{"formula": "L10 FeNi", "sg": "P4/mmm, tetragonal", "measured": "FeNi (alloy, Fm-3m): resistivity 37 μΩ cm (300 K, four-point probe)", "xc": "phonons alone in PBEsol, with the spins held in order, at 300 K", "phonon-limited mean free path of electrons at 300 K [nm]": 47.9, "phonon-limited resistivity at 300 K [μΩ cm]": 2.68}